LuPO4 (space group I41/amd, tetragonal), fixed LaPO4 cell | PBE0+D3(BJ)-ATM | theoretical band gap: 6.96 eV
black As, pressure: 2 GPa | r2SCAN+rVV10 (remark: doubtful: it relaxed to a cell whose proportions differ from the given one's by over 8%) | volume: 22.2 Å³ per atom [observed: As (Cmce) at ambient pressure: volume 22.13 Å³/atom (diffraction)]
Mg6ZnO7 (space group R-3m) | PET-MAD-S 1.6 (machine-learned potential) | volume: 9.4 Å³ per atom
gallium scandium nitride (GaSc5N6) (space group Amm2, orthorhombic), (001) in-plane biaxial strain of -0.5% | DFT (r2SCAN) | hole mass (harmonic mean over directions): 0.387 m_e | energy relative to the unstrained cell: 0.657 meV/atom | mean in-plane stress, positive in tension: -1.308 GPa
PbSiC2 (space group R3m) | optB88-vdW | theoretical smallest direct gap: 0.710 eV
nickel oxide (NiO), sheet, biaxial in-plane strain ε = +0.75% | DFT-PBE | density of states within about 0.2 eV of the Fermi level: 0.666 states/eV per atom | spin polarisation near the Fermi level: -40.87 % | largest spin moment on one atom: 0.873 μB
Cs2LiInCl6 (space group R-3m) | DFT (LDA) | mean electron effective mass: 0.72 electron masses
InBNSb (space group R3m, rhombohedral) | SevenNet-0 (machine-learned potential) (remark: doubtful: it relaxed to a cell whose proportions differ from the given one's by over 8%; without LO-TO splitting) | highest zone-center phonon frequency: 1019 cm⁻¹
face-centered cubic W | WC (remark: doubtful: the cell is unstable against strain in DFT) | elastic constant C11: 91.69 GPa | elastic constant C12: 403.3 GPa | elastic constant C44: -119.8 GPa
LiBiF6 (space group R-3) | DFT-PBEsol (remark: doubtful) | lattice constant a: 5.187 Å [observed: a = 5.181, c = 13.99 Å (diffraction)]
magnesium zinc telluride (MgZn5Te6) (space group R3, rhombohedral) | MACE-MPA-0 (machine-learned potential) | shear modulus (Hill average): 18.82 GPa | Young's modulus (Hill average): 49.46 GPa | elastic constant C11: 71.76 GPa | elastic constant C12: 35.76 GPa | elastic constant C13: 26.18 GPa | elastic constant C33: 79.25 GPa
Cd2SeTe (space group P3m1) | RPBE | volume: 34.1 Å³ per atom
Sn3GeS4 (space group Cm, monoclinic) | DFT-PBEsol | theoretical band gap: 0.60 eV [observed: Ge0.25Sn0.75S (Pnma): band gap 1.27 eV (nanostructure, diffuse reflectance)]
V3SSe2Te3, sheet, on the lattice of Pt3SSe2Te3 | rev-vdW-DF2 | net magnetic moment: 0.42 μB per atom
GeSi3O8 (space group Cmmm, orthorhombic) | DFT-PBEsol | longest distance from O to its first shell of neighbours: 1.896 Å
SrSi6N8 (space group Imm2, orthorhombic), +1.5% [001]/[100] shear strain | DFT-PBEsol | theoretical band gap: 3.10 eV [observed: unstrained SrSi6N8 (Imm2): band gap 3.6 eV (powder, diffuse reflectance edge)]
Ga2GeSiO7 (space group Cm) | DFT-PBEsol (remark: doubtful) | hole mass (harmonic mean over directions): 2.067 m_e
ZnAl2SiO6 (space group P-3m1), at 3 GPa | DFT (LDA) | theoretical band gap: 0.70 eV
alpha-quartz SiO2 (space group P3221), +2.25% uniaxial strain along [0001], other dimensions held | HSE06@PBE | theoretical smallest direct gap: 7.901 eV [observed: unstrained SiO2 (P42/mnm): optical gap 8.75 eV (single crystal, 290 K, optical absorption threshold)]
L12 Ni3Pd (space group Pm-3m) | DFT-PBEsol | net magnetic moment: 0.59 μB per atom [observed: Ni0.75Pd0.25 (alloy, Fm-3m): saturation moment per atom 0.59 μB]
manganese gallium nitride (Mn3GaN) (space group Pm-3m, cubic), (001) in-plane biaxial strain of +1.6% | DFT-PBEsol | net magnetic moment: 0.59 μB per atom
tungsten sulfide (WS2) (space group P63/mmc, hexagonal), (0001) in-plane biaxial strain of -3% | PBE+D3(BJ) | lattice constant a: 3.059 Å | lattice constant c: 12.26 Å | density: 8.292 g/cm³ | mean distance to the nearest neighbour: 2.390 Å | shortest distance from S to its first shell of neighbours: 2.390 Å | longest distance from S to its first shell of neighbours: 2.390 Å [observed: unstrained WS2 (2H, P63/mmc): a = 3.154 Å, density 7.732 g/cm³ (calculated from X-ray cell)]
rubidium potassium manganese fluoride (RbKMnF4) (space group I4mm, tetragonal) | SevenNet-0+D3(BJ) (machine-learned potential) | bulk modulus: 39 GPa
Cu4In3Sn intermetallic (space group Pmm2, orthorhombic), +2% uniaxial deformation along [100] | DFT (r2SCAN) | density of states within about 0.2 eV of the Fermi level: 0.330 states/eV per atom